crystal; symmetry; case; experiment; method; remark; result
PdAgCu3; C2/c; -; -; DFT-PBEsol; -; wavenumber of the lowest-lying optical phonon at the Brillouin zone centre (negative if imaginary) 39.64 cm⁻¹
Mn3Ge; Pm-3m; +1.5% shear strain between [001] and [110]; unstrained Mn3Ge (phase not stated): band gap 0 eV (a metal, no gap); mBEEF; -; calculated band gap 0.00 eV
trigonal intermetallic Ru4RhNi; P3m1, trigonal; at 5 GPa; -; DFT-r2SCAN; -; "unit-cell parameter a 2.669 Å; cell parameter along the c axis 12.56 Å; volumetric mass density 12.13 g/cm³; mean nearest-neighbour distance 2.573 Å; min. Rh–1NN distance 2.633 Å; maximum first-shell bond length around rhodium 2.682 Å"
Ta5CoSi2; P-4m2; on the lattice of V5CoSi2; -; MS0; -; density of states within about 0.2 eV of the Fermi energy 0.445 states/eV per atom
Fr2AsOF5; I4mm; -0.8% uniaxial strain along [110]; -; DFT (LDA); -; average volume per atom 19.7 Å³ per atom
tetragonal AuLa2LiO2S2; P-4m2, tetragonal; -; -; DFT-PBEsol; doubtful; conduction-band effective mass 0.33 m_e
Sn2ZnCdTe4; P3m1; -1% biaxial strain in the (0001) plane; -; r2SCAN+rVV10; -; ε_⊥ (normal to the (0001) plane) 0.552 %
monoclinic Ag2GeS3SeSr; P2, monoclinic; -; -; DFT-HSE06; -; total energy with respect to the P1-ordered phase 0.877 meV per atom
orthorhombic CClN; Pmmn, orthorhombic; at 1.5 GPa; -; LAK; -; conduction-band effective mass 0.81 m_e
monoclinic Pb6S5Se4TeZn4; Pm, monoclinic; -; -; DFT-r2SCAN; -; average volume per atom 26.4 Å³ per atom
orthorhombic calcium platinum oxide (Ca2PtO4); Cmmm, orthorhombic; -; -; PBE0-1/3; -; calculated band gap 4.75 eV
trigonal cesium indium cadmium chloride (CsInCdCl6); P312, trigonal; -; -; DFT-HSE06; -; formation energy per atom -1.46 eV atom⁻¹
Pb3GeO; Pm-3m; -; -; DFT-r2SCAN; -; "volumetric mass density 9.568 g/cm³; mean nearest-neighbour distance 2.695 Å; unit-cell parameter a 4.977 Å; average Pb-site bond length (2 nearest neighbors) 2.488 Å"
tetragonal Br5HfIK2; I4mm, tetragonal; -; -; r2SCAN+rVV10; -; formation energy per atom -1.94 eV atom⁻¹
cubic Cr2GeSiV12; Fm-3, cubic; -; -; DFT-r2SCAN; -; formation energy per atom -0.20 eV atom⁻¹
trigonal intermetallic Fe7Pd2; P-3m1, trigonal; -; -; DFT-PBEsol; -; total magnetic moment per atom 2.17 μB per atom
Ta2TiMo9; Immm; -; -; DFT-r2SCAN; -; density of states within about 0.4 eV of the Fermi energy 0.525 states/eV per atom
rhombohedral Be4CdSSe4; R3m, rhombohedral; -; -; DFT-r2SCAN; -; average volume per atom 18.7 Å³ per atom
monoclinic As2In5P3; C2, monoclinic; -; As2In5P3 (alloy, F-43m): band gap 0.93 eV (film, 4 K, photoluminescence); HSE06@PBE; -; calculated direct band gap 0.807 eV
triclinic Cl2FeN3SSe; P-1, triclinic; -; -; LAK; doubtful: it includes the strain energy of another functional's geometry; formation energy per atom 0.06 eV atom⁻¹
chalcopyrite CdP2Sn; I-42d, tetragonal; -3% equibiaxial strain in (001); "unstrained CdP2Sn (I-42d): a = 5.9, c = 11.52 Å; unstrained CdP2Sn (chalcopyrite, I-42d): density 4.853 g/cm³ (X-ray)"; DFT-HSE06; -; "unit-cell parameter a 5.754 Å; cell parameter along the c axis 11.96 Å; volumetric mass density 4.914 g/cm³; mean nearest-neighbour distance 2.513 Å; min. Cd–1NN distance 2.550 Å; maximum first-shell bond length around cadmium 2.550 Å"
cubic cesium vanadium nitride (CsVN2); Fd-3m, cubic; uniaxial strain ε = +1% along [110]; -; vdW-DF3-opt1; -; "E(ε) − E(0) 0.679 meV per atom; stress along the uniaxial loading direction (positive for tension) 1.263 GPa"
Co4FePtNi12; P-1; +2% uniaxial strain along [100]; -; DFT-r2SCAN; -; total magnetic moment per atom 1.09 μB per atom
Fe2Pt3Ni7; C2/m; -; -; SevenNet-l3i5 (machine-learned potential); -; "Voigt–Reuss–Hill shear modulus 71.55 GPa; E_VRH 190.9 GPa; isotropic Poisson ratio (VRH) 0.334; longitudinal wave speed c_L in a polycrystal 4.789 km s⁻¹; transverse sound velocity v_t of the polycrystalline aggregate 2.391 km s⁻¹; Debye temperature Θ_D from the average sound velocity 346.4 K"
hexagonal lead cadmium selenide (PbCdSe2); P63mc, hexagonal; uniaxial [11-20] strain of -4.5%, laterally clamped; -; DFT-PBEsol; -; "m_h* (harmonic average over directions) 0.991 m_e; E(ε) − E(0) 10.70 meV per atom; stress along the uniaxial loading direction (positive for tension) -2.452 GPa"
Au2SnBi; Amm2; -; -; DFT-PBEsol; doubtful; density of states within about 0.4 eV of the Fermi energy 0.398 states/eV per atom
C18H10Cl2As2O4; P21/c; -; -; HSE06+D3(BJ); -; density of states within about 0.4 eV of the Fermi energy 0.060 states/eV per atom
MgZr4N5; Immm; +1.5% biaxial strain in the (001) plane; -; DFT-r2SCAN; -; "density of states within about 0.2 eV of the Fermi energy 0.248 states/eV per atom; E(ε) − E(0) 8.384 meV per atom; mean in-plane stress (negative in compression) 7.455 GPa"
monoclinic Li3PS2Te2; Pc, monoclinic; -; -; DFT-PBEsol; -; calculated direct band gap 1.269 eV
monoclinic Cu3In2Pd3SbSn; Pm, monoclinic; +1.5% equibiaxial strain in (001); -; SevenNet-0 (machine-learned potential); -; average volume per atom 18.6 Å³ per atom
orthorhombic thallium strontium bismuth oxide (TlSr2BiO5); Immm, orthorhombic; -; -; SevenNet-l3i5 (machine-learned potential); -; "Voigt–Reuss–Hill shear modulus 34.81 GPa; E_VRH 90.97 GPa; isotropic Poisson ratio (VRH) 0.307; longitudinal wave speed c_L in a polycrystal 4.241 km s⁻¹; transverse sound velocity v_t of the polycrystalline aggregate 2.240 km s⁻¹; Debye temperature Θ_D from the average sound velocity 285.6 K"
tetragonal AgAlSiTe4; I-4, tetragonal; uniaxial strain ε = +1.6% along [001]; -; DFT-HSE06; -; calculated band gap 1.96 eV